Simulation summary

When Al₄NiOs₃ in Im3̄m is calculated with PET-OMAD-S (machine-learned potential), the polycrystalline shear wave velocity is 3.067 km/s and the Debye temperature ΘD from the average sound velocity is 432.1 K. We ran DFT (PBEsol) on cubic lithium bismuthide in Fm3̄m and found that its GH is 23.46 GPa, its Young's modulus (Voigt–Reuss–Hill average) is 55.82 GPa, its elastic stiffness coefficient c11 is 41.87 GPa, its elastic stiffness coefficient c12 is 24.04 GPa and its elastic stiffness coefficient c44 is 43.80 GPa. As measured, unstrained HfN (Fm-3m) has a volume of 11.53 Å³/atom (diffraction). We ran r2SCAN meta-GGA on B1 hafnium nitride (+3% biaxial strain in the (001) plane) and found that its volume per atom is 12.2 Å^3/atom. We ran r2SCAN meta-GGA on Zn2STe in P3m1 (at 2 GPa) and found that its mh* (harmonic average over directions) is 0.304 m0. We ran DFT (PBE) on AlB₂N₂P in I4̄m2 (remark: without LO-TO splitting) and found that its highest optical phonon frequency at Γ is 925 cm-1. We ran DFT (PBEsol) on Cd₂HgSeTe₂ in I4̄m2 and found that its volume per atom is 32.4 Å^3/atom. When CuPt in P6₃/mmc is calculated with vdW-DF2, the N(E) within ~0.2 eV of EF is 1.159 states/eV per atom and the average band velocity magnitude at EF is 2.550 10⁵ m/s. When Al₂Ti₃W₃ in R32 is calculated with PET-OMat-S (machine-learned potential), the volume per atom is 15.9 Å^3/atom. Experimentally, NaRhO2 (R-3m) has a = 3.097, c = 15.527 Å (diffraction). We ran DFT (PBEsol) on O3-NaRhO2 in R-3m and found that its lattice parameter along the a axis is 3.126 Å, its unit cell dimension c is 15.27 Å, its D_calc is 6.088 g/cm³ and its mean NN distance is 2.141 Å. When In0.5Ga0.5N (alloy, wurtzite, P63mc) is measured, the band gap is 1.75 eV (film, 295 K, optical absorption). When InGaN2 in R3m is calculated with DFT (PBEsol), the calculated energy gap is 0.18 eV. When CNbW in Pmn2₁ is calculated with PW91 (remark: doubtful: it includes the strain energy of another functional's geometry), the heat of formation is -0.37 eV atom⁻¹. When YGaN2 in P3m1 is calculated with DFT (PBEsol), the volume per atom is 14.6 Å^3/atom. We ran PET-OMAD-S (machine-learned potential) on 2H-silicon carbide in P6₃mc (+4.5% biaxial strain in the (10-10) plane, other dimensions held) and found that its E(ε) − E(0) is 66.54 meV per atom and its average in-plane normal stress (+ tensile, − compressive) is 20.80 GPa. We ran DFT (PBE) on HfIr3 in Pm-3m (-1.2% biaxial strain in the (001) plane) and found that its N(E) within ~0.2 eV of EF is 0.651 states/eV per atom and its average band velocity magnitude at EF is 5.250 10⁵ m/s. In the lab, unstrained ScAs (Fm-3m) shows a resistivity of 219 μΩ cm (powder, 300 K, four-lead). We ran DFT (PBEsol) on rock-salt scandium arsenide in Fm3̄m (-2.4% biaxial strain in the (001) plane) and found that its bulk resistivity at room temperature is 12.4 μΩ cm. When AlBP₂ in R3m is calculated with DFT (PBEsol) (remark: without LO-TO splitting), the highest optical phonon frequency at Γ is 706 cm-1. We ran DFT (PBEsol) on B2 RhAl in Pm-3m (at 1.5 GPa) and found that its λ is 0.115 and its conduction-electron mean free path at 300 K is 57.30 nm. We ran vdW-DF-cx on PbSc₃Se₄ in Pm3̄m (remark: doubtful: it includes the strain energy of another functional's geometry) and found that its enthalpy of mixing ΔH_mix from the Fm3̄m end members ScSe and PbSe is 195.2 meV per atom. When MgAl2O4 spinel in Fd-3m is calculated with DFT (PBEsol), the mh* (harmonic average over directions) is 2.464 m0. We ran DFT-LDA on CsCl-type CdLa and found that its elastic stiffness coefficient c44 is 37.16 GPa and its Voigt-Reuss-Hill Poisson ratio ν_VRH is 0.355. Experiment gives unstrained Pt3Sc (Pm-3m) a volume of 15.50 Å³/atom (diffraction). We ran DFT-LDA on Cu3Au-type Pt₃Sc (+4.5% uniaxial strain along [001]) and found that its volume per atom is 15.4 Å^3/atom. We ran DFT-LDA on ε-ZrH2 in I4/mmm and found that its N(E) within ~0.2 eV of EF is 0.192 states/eV per atom, its average band velocity magnitude at EF is 4.573 10⁵ m/s, its direction-averaged Drude plasma frequency is 3.769 eV, its ħω_p,ab is 3.708 eV, its ħω_p,c is 3.890 eV and its (ρλ)_avg over directions is 19.58 10⁻¹⁶ Ω m². We ran PBE0 on AlAs₂Ga in P3m1 and found that its calculated energy gap is 2.20 eV. We ran r2SCAN meta-GGA on NaCl-type yttrium arsenide (-4.5% biaxial strain in the (001) plane, other dimensions held) and found that its E(ε) − E(0) is 78.77 meV per atom and its average in-plane normal stress (+ tensile, − compressive) is -12.88 GPa.